DFT results

| Crystal | Symmetry | System | Theory | Remark | Result | experiment |
|---|---|---|---|---|---|---|
| SrNi2Cu3 | P6/mmm | using the SrNi2Zn3 cell parameters | BLYP | - | density of states within about 0.2 eV of the Fermi energy 0.733 states/eV per atom; highest spin magnetic moment among all atomic sites 0.000 μB | - |
| CoAuIn3 | P3m1 | under 6 GPa pressure | DFT (r2SCAN) | - | unit cell dimension a 4.432 Å; unit-cell edge length c 5.455 Å; ρ 10.74 g/cm3; average nearest-neighbor distance ⟨d_NN⟩ 2.656 Å; minimum distance from In to its nearest neighbors 2.600 Å; distance from In to its farthest first-shell neighbor 3.001 Å | - |
| BaSrCo3O5 | Amm2 | - | hybrid DFT (HSE06) | doubtful: the cell isn't fully relaxed | average volume per atom 14.2 A^3/atom | - |
| Ta5TiCN5 | P3m1 | - | SevenNet-0 (machine-learned potential) | - | lowest ω_opt(Γ) (< 0 if imaginary) 48.67 cm-1 | - |
| CuIn4P4Se | R3m | - | MACE-MPA-0 (machine-learned potential) | - | average volume per atom 25.6 A^3/atom | - |
| Cu2HgSnSe3Te | Cm | biaxial ε_∥ = -0.5%, (010) plane | hybrid DFT (HSE06) | - | elastic strain energy 0.393 meV per atom; average in-plane normal stress (+ tensile, − compressive) -0.481 GPa | - |
| Mg3Cd3S4Se2 | P4mm | - | evGW0@r2SCAN | - | computed direct band gap 2.486 eV | - |
| Hf3Te2 | I4/mmm | biaxial ε_∥ = +1.5%, (001) plane | r2SCAN+D3(BJ) | - | unit cell dimension a 3.737 Å; unit-cell edge length c 18.05 Å; ρ 10.41 g/cm3; average nearest-neighbor distance ⟨d_NN⟩ 2.953 Å; minimum distance from Te to its nearest neighbors 2.945 Å; distance from Te to its farthest first-shell neighbor 2.986 Å | unstrained Hf3Te2 (I4/mmm): a = 3.684, c = 17.901 Å (cell quoted from ICSD entry 75936) |
| NbPtCu4 | F-43m | - | hybrid DFT (HSE06) | - | lowest ω_opt(Γ) (< 0 if imaginary) 92.58 cm-1 | - |
| In4Al2As3Sb3 | P3m1 | using the In4Al2P3Sb3 cell parameters | DFT (r2SCAN) | - | average nearest-neighbor distance ⟨d_NN⟩ 2.594 Å; avg. NN distance at the As site (4 neighbors) 2.606 Å | - |
| RbKAuAs | P2_1/m | - | DFT (LDA) | - | average volume per atom 28.4 A^3/atom | - |
| rutile SnO2 | P42/mnm | -3% uniaxial strain along [001] | DFT (r2SCAN) | - | computed energy band gap 1.94 eV | unstrained SnO2 (P42/mnm): band gap 3.5 eV (approximate) |
| NaTlFe2Te4 | C2 | - | PBE0 | - | magnetic moment 0.00 μB/atom | - |
| LaCu2Au | P4/mmm | - | hybrid DFT (HSE06) | - | density of states within about 0.2 eV of the Fermi energy 0.480 states/eV per atom; average Fermi velocity 6.053 10⁵ m/s; G_VRH 9.62 GPa; polycrystalline Young's modulus (Hill) 27.45 GPa; C11 82.87 GPa; C12 66.15 GPa | - |
| ScGaAl2N4 | Cmmm | +2.4% uniaxial deformation along [100] | TM | - | average volume per atom 9.6 A^3/atom | - |
| Mg4InGaNb2N8 | Pm | - | r2SCAN+D3(BJ)-ATM | - | computed direct band gap 3.348 eV | - |